{"formula": "GaInSc4C2", "sg": "#187", "xc": "DFT (PBEsol)", "average volume per atom [Å³/atom]": 17.4}
{"formula": "Cd2Pb4S3Se3", "sg": "#12", "case": "under uniaxial strain of +0.75% in the [010] direction", "xc": "DFT (r2SCAN)", "average volume per atom [Å³/atom]": 26.0}
{"formula": "CaFeMnP2", "sg": "I-4m2", "xc": "DFT (PBEsol)", "average volume per atom [Å³/atom]": 14.1}
{"formula": "B4PAsSb2", "sg": "#160", "case": "under uniaxial strain of -1% in the [11-20] direction", "xc": "hybrid DFT (HSE06)", "average volume per atom [Å³/atom]": 15.1}
{"formula": "Be2Si2N3Sb", "sg": "#5", "xc": "PET-OMAD-S (machine-learned potential)", "average volume per atom [Å³/atom]": 13.6}
{"formula": "Ni5Ge", "sg": "#2", "xc": "DFT (PBEsol)", "average volume per atom [Å³/atom]": 10.7}
{"formula": "AgTi3", "sg": "#223", "case": "(001) in-plane biaxial strain of -3%", "xc": "DFT (r2SCAN)", "average volume per atom [Å³/atom]": 16.1, "measured": "unstrained AgTi3 (P4/mmm): volume = 17.31 Å³/atom (diffraction)"}
{"formula": "CuGePS", "sg": "#160", "xc": "DFT (r2SCAN)", "average volume per atom [Å³/atom]": 18.7}
{"formula": "Zr2Ti", "sg": "I4/mmm", "xc": "hybrid DFT (HSE06)", "average volume per atom [Å³/atom]": 21.0}
{"formula": "AgCoHf4", "sg": "#123", "xc": "DFT (PBEsol)", "average volume per atom [Å³/atom]": 18.5}
{"formula": "Sb2AsS2", "sg": "#12", "case": "external pressure of 3 GPa", "xc": "DFT-LDA", "average volume per atom [Å³/atom]": 21.6, "measured": "Sb2AsS2 (C2/m) at ambient pressure: volume = 24.04 Å³/atom (diffraction)"}
{"formula": "In4P2AsSb", "sg": "P3m1", "xc": "WC", "average volume per atom [Å³/atom]": 28.7}
{"formula": "V10TiZr", "sg": "#12", "xc": "BEEF-vdW", "average volume per atom [Å³/atom]": 14.6}
{"formula": "CdI2-type HfSe2", "case": "external pressure of 1.5 GPa", "xc": "PET-OMat-S+D3(BJ) (machine-learned potential)", "average volume per atom [Å³/atom]": 23.4}
{"formula": "Zn2Ba3Sb4", "sg": "#12", "xc": "r2SCAN+SOC", "average volume per atom [Å³/atom]": 33.7}
{"formula": "ZrAu2P2", "sg": "#164", "xc": "PET-OMat-S (machine-learned potential)", "average volume per atom [Å³/atom]": 18.6}